Calculated properties

Compound  Symmetry  measured  Functional  Remark  Result
GaAlNSb  P3m1  -  PET-OMAD-S (machine-learned potential)  -  volume 17.3 Å³/atom
CaF2  Fm-3m  volume = 13.59 Å³/atom (diffraction)  GGA-PBEsol  -  volume 13.3 Å³/atom
Ga4Al3Sb7  R3m  -  PET-OMat-S (machine-learned potential)  -  energy of formation -0.14 eV/atom
orthorhombic Al2NiRu  Pmn2_1  -  MACE-MPA-0 (machine-learned potential)  doubtful: it relaxed to a cell whose proportions differ from the given one's by over 8%  shear modulus (Hill average) 22.51 GPa; Young's modulus (Hill average) 63.85 GPa; Poisson's ratio (Hill average) 0.418; longitudinal speed of sound in a polycrystal 5.051 km/s; transverse speed of sound in a polycrystal 1.895 km/s; elastic Debye temperature 264.7 K